DFT results

Measurements on MgWO4 (P2/c) find a volume of 11.00 Å³/atom (diffraction). According to PBEsol, wolframite-type MgWO4 (P2/c) has a volume of 10.9 Å³ per atom.